Simulation summary

MgCdPtO₄ [Imma, orthorhombic]
functional: derived from HSE06, and from the study of doping limits (r²SCAN, against HSE06's band edges)
width of the Fermi-level window between the doping limits: 1.36 eV

Cs4Mo4(TeO4)(SO4)7 [P3]
functional: r²SCAN+U
volume per atom: 16.4 Å³ per atom

Zn₃TiGe₂O₉ [P3̄, trigonal]
functional: r²SCAN+rVV10
splitting between the lowest and next conduction bands at the conduction band minimum: 0.30 eV
minimum VB1–VB2 splitting over states near the VBM: 0.00 eV
hole effective mass in the lightest direction: 3.72 m₀
hole effective mass in the heaviest direction: 6.24 m₀
absolute VBM offset between spin channels: 0.00 eV
VB1–VB2 splitting at the VBM: 0.19 eV

Cs₃ZnBr₅ [I4/mcm, tetragonal]
functional: a hybrid's calculation of manganese's light (HSE06 ΔSCF on r²SCAN+U's structure, scaled to measurement)
Mn²⁺ emission energy: 2.26 eV